* CuO (space group P42/mmc): DFT-PBE V/N 11.3 Å³ per atom; vs experiment: CuO (C2/c): volume = 10.11 Å³/atom (diffraction)
* ordered VTa0.5Nb0.5O4 (space group Immm), FM state: DFT-PBE V/N 11.2 Å³ per atom
* ordered ZnSe0.5Te0.5 (space group P-4m2): MACE-MPA-0 (machine-learned potential) V/N 26.7 Å³ per atom
* PtVGeSi (space group Pm), -1.5% (001) biaxial strain: DFT-PBEsol V/N 14.7 Å³ per atom
* LiCuO (space group Cmcm): DFT-PBEsol V/N 12.3 Å³ per atom; vs experiment: LiCuO (I4/mmm): volume = 11.50 Å³/atom (diffraction)
* Co6PtNi (space group P-6m2), uniaxial strain ∥ [11-20]: +2%: EAM (force field) V/N 11.4 Å³ per atom
* Mg2MoN2I (space group P-6m2): DFT-PBEsol V/N 15.3 Å³ per atom
* ordered PbZr0.5Ti0.5O3 (space group R3m): SevenNet-l3i5+D3(BJ) (machine-learned potential) V/N 13.7 Å³ per atom
* InBNP (space group P3m1): DFT (LDA) V/N 14.4 Å³ per atom
* B1 potassium bromide: PBE+D3(BJ) V/N 35.4 Å³ per atom; vs experiment: volume = 35.69 Å³/atom (diffraction)
* TaVO5 (space group P2/m): MACE-MPA-0 (machine-learned potential) V/N 13.3 Å³ per atom; vs experiment: TaVO5 (Pnma): volume = 16.19 Å³/atom (diffraction)
* silver bismuth selenide (space group R-3m): DFT-PBE V/N 33.4 Å³ per atom; vs experiment: AgBiSe2 (P-3m1): volume = 24.80 Å³/atom (diffraction)
* zinc manganite (space group Fddd): PBE+U V/N 11.3 Å³ per atom; vs experiment: ZnMn2O4 (I41/amd): volume = 10.80 Å³/atom (diffraction)
* 8H-zinc sulphide (space group P63mc), uniaxial strain ∥ [0001]: -0.75%: Stillinger-Weber (force field) V/N 19.7 Å³ per atom; vs experiment: unstrained ZnS (8-layer polytype, P63mc): volume = 19.71 Å³/atom (diffraction)
* 3C-silicon carbide (space group F-43m), -2% (001) biaxial strain: PBE+D3 V/N 10.2 Å³ per atom; vs experiment: unstrained SiC (F-43m): volume = 10.35 Å³/atom (diffraction)
* antimony(III) chloride (space group R-3): PBE+D3(BJ) V/N 32.1 Å³ per atom